First-principles data

When ZrAgZn2 in Fm-3m is calculated with HSE06 (remark: doubtful: it includes the strain energy of another functional's geometry), the E_form is -0.16 eV atom⁻¹.
We ran sX-LDA on triclinic NO2 in P-1 (pressurized to 4 GPa) and found that its mean atomic volume is 9.8 Å³ per atom. Measurements on NO2 (P21/c) at ambient pressure find a volume of 13.54 Å³/atom (228 K, diffraction).
When tetragonal LaRhGa5 in P4/mmm is calculated with WC, the mean atomic volume is 19.1 Å³ per atom.
We ran PBEsol on tetragonal MgInAlTe4 in I-4 and found that its calculated minimum direct energy gap is 1.544 eV.
We ran r2SCAN+SOC on La2GaAl2Ge in Amm2 and found that its mean atomic volume is 24.1 Å³ per atom.
When MgSe in P42/mnm is calculated with PBEsol+D4, the lowest zone-center optical phonon frequency (negative if imaginary) is 17.78 cm⁻¹, the polarization-averaged long-wavelength refractive index is 2.135 and the extraordinary minus ordinary refractive index is -0.004. In the lab, MgSe (phase not stated) shows a refractive index of 2.48 (at 589 nm).
We ran r2SCAN on cubic Rh in Im-3m and found that its mean atomic volume is 14.3 Å³ per atom. In the lab, Rh (Fm-3m) shows a volume of 13.75 Å³/atom (diffraction).
When tetragonal InCoCu2Sn8 in I4/mmm is calculated with r2SCAN+rVV10, the calculated bandgap energy is 0.00 eV.